Crystal & Symmetry & System & measured & Theory & Remark & Result \\
\hline
Bi₂InSbSe₆ & - & nanosheet & - & DFT-PBE & doubtful & electron affinity χ 4.8 eV \\
PdNiSi₄ & R3̄m, no. 166 & - & - & r²SCAN+rVV10 & - & electronic DOS in a window of about ±0.2 eV centered on the Fermi energy 0.314 states/eV per atom \\
GaAlP₂ & P3m1, no. 156 & - & - & DFT-PBE & - & lowest optical phonon frequency at Γ (imaginary shown as negative) 69.35 cm⁻¹; average electronic part of the relative permittivity 9.255; directionally averaged long-wavelength refractive index 3.042 \\
β-silicon nitride & - & +4.5% uniaxial strain along [11-20] & unstrained Si3N4 (c (cubic), Fd-3m): band gap = 4.8 eV & DFT-r2SCAN & - & calculated smallest valence-to-conduction band gap at the same k-point 4.700 eV \\
ZrMoN₂ & R3̄m, no. 166 & +0.75% biaxial strain in the (0001) plane & - & DFT-PBEsol & - & a 3.188 angstrom; c-axis length 14.79 angstrom; volumetric mass density 8.237 g cm⁻³; nearest-neighbor distance averaged over all atoms 2.209 angstrom; shortest Mo–X distance (X in the first shell) 2.203 angstrom; maximum first-shell bond length around molybdenum 2.203 angstrom \\
CdHg₃Br₈ & P4̄2m, no. 111 & -2% biaxial strain in the (001) plane & - & PBE+D3(BJ) & - & elastic strain energy 1.582 meV/atom; half-trace of the in-plane stress tensor (compression negative) -0.370 GPa \\
CoNiGeSi & P4mm, no. 99 & -1.5% biaxial strain in the (100) plane & - & RPBE & - & electronic DOS in a window of about ±0.2 eV centered on the Fermi energy 0.504 states/eV per atom; mean Fermi velocity ⟨v_F⟩ 3.336 10⁵ m/s \\
Y3Sc2InN6 & Cm & -0.75% biaxial strain in the (010) plane & - & DFT-PBEsol & - & maximum first-shell bond length around indium 2.454 angstrom; strain component in the direction normal to (010) 0.427 % \\
Mg2HfGeO6 & R3 & - & - & HSEsol & - & calculated bandgap 6.1 eV \\
2H-TaSe2 & P63/mmc & - & - & DFT (LDA) & - & electronic DOS in a window of about ±0.2 eV centered on the Fermi energy 0.819 states/eV per atom \\
MoW₃ & Ama2, no. 40 & - & - & optB88-vdW & doubtful & electronic DOS in a window of about ±0.2 eV centered on the Fermi energy 0.437 states/eV per atom \\
WZ gallium arsenide & - & -1.2% biaxial strain in the (0001) plane & GaAs (P63mc): highest zone-centre phonon = 267 cm⁻¹ (nanostructure, Raman scattering at room temperature) & DFT-r2SCAN & without LO-TO splitting & maximum zone-center phonon frequency (no LO-TO splitting) 274 cm⁻¹ \\